DFT results

According to HSE06+D3, Mg2TeSe (space group R32) has a computed band gap of 3.02 eV. At the r2SCAN level, yttrium phosphate (YPO4) (space group F-43m, No. 216) shows a computed band gap of 5.29 eV. When YPO4 (I41/amd) is measured, the optical gap is 8.55 eV (powder, 7 K, exciton peak in VUV luminescence excitation spectrum). At the HSE06 level, ZnIr2Te2Se2 (space group I41md, No. 109) shows a computed band gap of 1.40 eV. At the DD-RSH-CAM level, boron nitride (BN) (space group P63/mmc, No. 194) shows a computed band gap of 6.94 eV. As measured, it has a band gap of 6.4 eV (hexagonal, approximate). At the r2SCAN0 level, KMgBe3F9 (space group R3, No. 146) shows a computed band gap of 11.06 eV. According to r2SCAN+rVV10, Cs2Nb3Tc3Se6 (space group P-6, No. 174) has a computed band gap of 0.82 eV. According to DD-RSH-CAM, Li3Al2H8(BH4) (space group P1) has a computed band gap of 9.17 eV. At the r2SCAN level, KTlGa2O4 (space group R-3, No. 148) shows a computed band gap of 3.17 eV.